Calculated properties

crystal  space group  case  experiment  theory  remark  result
Ba2GaNbO6  P4/mmm  neutral O vacancy (next to 2 Ga), 30-atom cell  -  r²SCAN+D3(BJ)-ATM  -  calculated widest band gap in the vicinity of the Fermi level 1.814 eV; calculated HOMO-LUMO gap 0.000 eV
Ba3Y2O6  I4/mmm  (101) surface, 8.5 Å film  -  MACE-MPA-0 (machine-learned potential)  -  surface energy per unit area 0.57 J/m²
(110) C4NbTa2W surface  P4mm  4.4 Å thin film  -  PBEsol+DMFT  -  maximum long-time d-shell magnetic moment in the paramagnetic phase 0.027 μB; maximum instantaneous local moment of a d shell 1.667 μB; mass enhancement m*/m 1.020
H4FeO2Br2  C2/m  Cr substituting for Fe, 1 in 5  -  M06-SX  -  calculated HOMO-LUMO gap 3.891 eV; cell spin magnetic moment 20 μB; maximum site-projected spin moment 3.779 μB
reidite (ZrSiO4)  I41/a  Co substituting for Si, 1 in 4  -  DFT (r2SCAN)  -  cell spin magnetic moment 5 μB; maximum site-projected spin moment 3.174 μB
beta-technetium(III) chloride  -  free-standing 2D crystal, 3-layer  -  DFT (LDA)  -  D(E) averaged from about 0.2 eV below to about 0.2 eV above EF 1.042 states/eV per atom
FeTa5  P4/mmm  -  -  vdW-DF-cx  -  calculated E_gap 0.00 eV
Ta5Mo3  C2/m  Nb substituting for Ta (site 3 of 3), 1 in 15  -  DFT-PBEsol  -  D(E) averaged from about 0.4 eV below to about 0.4 eV above EF 0.794 states/eV per atom
(100) AsCaIn surface  P4/nmm  12.5 Å thin film  -  DFT (LDA)  doubtful: it includes the strain energy of another functional's geometry  surface energy per unit area 0.84 J/m²
AlAs2Ga2Sb  Pm  neutral Ga vacancy (VGa) (site 4 of 4), 24-atom cell, chemical potentials of the pure elements  -  WC  doubtful: it includes the strain energy of another functional's geometry  formation energy 2.04 eV
ordered RbAu3Sn0.5Si0.5  R3m  -  -  DFT (r2SCAN)  -  density 9.702 g/cm3; mean nearest-neighbour (NN) spacing 2.714 Å; cell length a 6.966 Å; c 18.32 Å; average distance between Si and its 6 nearest neighbours 2.503 Å; average distance between Sn and its 6 nearest neighbours 2.747 Å
(110) IrPtRh2 surface  P4/mmm  5.7 Å thin film  -  HSEsol+SOC  doubtful: it includes the strain energy of another functional's geometry  surface energy per unit area 2.94 J/m²
GaIn5S3Se3  P3m1  Si substitutional on Ga (SiGa), 1 out of 4  -  r²SCAN+rVV10  doubtful: the moment doesn't fit the electron count, so bands are partly filled on this k-mesh  cell spin magnetic moment 0.777 μB; maximum site-projected spin moment 0.102 μB
HCuOF  P21/c  neutral O vacancy, 32-atom cell  -  TM  -  cell spin magnetic moment 0.001 μB; maximum site-projected spin moment 0.667 μB
Sc2Zr3C4  C2/m  -  -  DFT-PBEsol  without LO-TO splitting  highest-frequency Γ mode without LO–TO splitting 623 cm-1
La2O5Sn  Pbam  -  -  DFT (r2SCAN)  -  arithmetic mean of the Voigt and Reuss shear moduli 69.29 GPa; Hill Young's modulus EH 181.6 GPa; Voigt-Reuss-Hill Poisson ratio ν_VRH 0.311; longitudinal sound speed in the polycrystalline material 5.894 km/s; transverse sound velocity vt of the polycrystalline aggregate 3.089 km/s; Debye temperature from elastic constants 430.7 K
B2 MnNi  -  Cd substitutional on Mn (CdMn), 1 out of 16  -  r²SCAN+rVV10  -  ΔE_sub 0.96 eV
O3SrV  P21/m  Bi substitutional on vanadium (Bi_V), 1 out of 6  -  DFT (r2SCAN)  -  cell length a 6.061 Å; lattice parameter b 3.983 Å; c 6.882 Å; avg. dopant–NN distance (5 neighbors) 2.256 Å; change in average atomic volume 3.054 %
Al3LaO6  C2/c  Hf substitutional on La (HfLa), 1 out of 4  -  vdW-DF-cx  doubtful: the moment doesn't fit the electron count, so bands are partly filled on this k-mesh  cell spin magnetic moment 0.889 μB; maximum site-projected spin moment 0.578 μB
(110) AgAuHfZr surface  P4mm  12.2 Å thin film  -  SCAN+rVV10  doubtful: it includes the strain energy of another functional's geometry  surface energy per unit area 1.81 J/m²
L21 AlPd2Sc  -  -  -  DFT-PBEsol  -  D(E) averaged from about 0.2 eV below to about 0.2 eV above EF 0.473 states/eV per atom; average electron speed at the Fermi level 6.365 10⁵ m/s
scandium orthoniobate (ScNbO4)  Pnc2  -  -  DFT-PBEsol  -  median ħω of optical transitions 6.561 eV
C6IrN2P4RhSr6  Pm  -  -  DFT (r2SCAN)  -  arithmetic mean of the Voigt and Reuss shear moduli 17.42 GPa; Hill Young's modulus EH 44.58 GPa; ΔH_mix relative to Sr3IrC3P2N (Pm) and Sr3RhC3P2N (Pm) -6.646 meV atom⁻¹; Voigt-Reuss-Hill Poisson ratio ν_VRH 0.280; longitudinal sound speed in the polycrystalline material 3.774 km/s; transverse sound velocity vt of the polycrystalline aggregate 2.088 km/s
Ba3MgSe8Y3  R-3m  Br substitutional on Se (BrSe) (6-fold site), 1 out of 16  -  DFT (r2SCAN)  -  D(E) averaged from about 0.4 eV below to about 0.4 eV above EF 0.245 states/eV per atom
(11-20) CuSe2Y surface  P3m1  4.0 Å thin film  -  DFT (r2SCAN)  -  surface energy per unit area 0.53 J/m²
Si2TaZr2  P4/mbm  Bi substitutional on Si (BiSi), 12.5% Bi-doped  -  hybrid DFT (HSE06)  doubtful: the average over energy may be far from the value at the Fermi level itself, and can even change the other way  D(E) averaged from about 0.4 eV below to about 0.4 eV above EF 0.307 states/eV per atom
AsGaIn2P2  Pm  neutral P vacancy (VP) (site 2 of 4), 24-atom cell, chemical potentials of the pure elements  -  MS-PBEl  doubtful: it includes the strain energy of another functional's geometry  formation energy 2.51 eV
h-gallium monotelluride  -  Nb substitutional on Ga (NbGa), 1 out of 16  -  DFT (LDA)  doubtful: a missing or small moment may come from starting with too little spin, or none  ΔE_sub 2.51 eV
ferruccite (sodium borofluoride)  -  -  volume = 12.11 Å³/atom (diffraction)  optB88-vdW  -  mean atomic volume 12.1 Å³/atom
AsSe3Y4  I4/mmm  La substitutional on Y (LaY) (next to 2 As and 4 Se), 1 out of 16  -  hybrid DFT (HSE06)  -  D(E) averaged from about 0.4 eV below to about 0.4 eV above EF 0.349 states/eV per atom
layered lithium niobite  -  Re substitutional on Li (ReLi), 1 out of 8  -  r²SCAN+D3(BJ)  -  ΔE_sub 9.35 eV
β-AuTi3  -  Ta substitutional on Ti (TaTi), 1 out of 24  -  DFT-PBEsol  -  ΔE_sub 0.29 eV